[MS1] MoSeTe (Pm, monoclinic), -1.5% biaxial strain in the (001) plane, other dimensions held: DOS within ~0.4 eV of E_F = 0.267 states/eV per atom
[rVV10] RuMoS4Cl (P4/nmm, tetragonal): lowest zone-centre optic mode frequency (negative when imaginary) = -79.23 cm^-1
[MS-B86bl] Ga2In4AsSb5 (Pmm2, orthorhombic): V/N = 32.3 A^3/atom
[GFN1-xTB (tight binding)] SnGe4Si7 (Cm), -2% biaxial strain in the (010) plane: E_strained − E_unstrained = 8.752 meV atom⁻¹, mean in-plane stress σ_∥ (positive = tensile) = -2.904 GPa
[GGA-PBEsol] CrNbO3 (R-3c, rhombohedral): real part of the complex refractive index at 589 nm = 1.310, real part of the complex refractive index at 193 nm = 2.022, k (193 nm) = 1.341
[HSEsol] Ti8Si2C3N (Cm, monoclinic), +3% shear strain between [001] and [010]: calculated energy gap = 0.00 eV
[N12] Ti2Sn (P6_3/mmc, hexagonal), +1.2% biaxial strain in the (10-10) plane: V/N = 18.0 A^3/atom [observed: unstrained Ti2Sn (P63/mmc): volume 17.81 Å³/atom (diffraction)]
[PET-OMAD-S (machine-learned potential)] MgCd6S7 (R3m, rhombohedral): V/N = 24.4 A^3/atom
[GGA-PBEsol] Li4Nb4SO7 (Cm, monoclinic): calculated energy gap = 1.35 eV
[r2SCANh] ordered Mg0.75Zn0.25S0.25Te0.75 (R3m, rhombohedral): calculated energy gap = 2.49 eV
[PET-OMat-S (machine-learned potential)] Ag6Si (P4/mmm, tetragonal): formation enthalpy = 0.09 eV atom⁻¹
[AM05] Cs6AgAuSe2 (P-6m2, hexagonal): V/N = 56.8 A^3/atom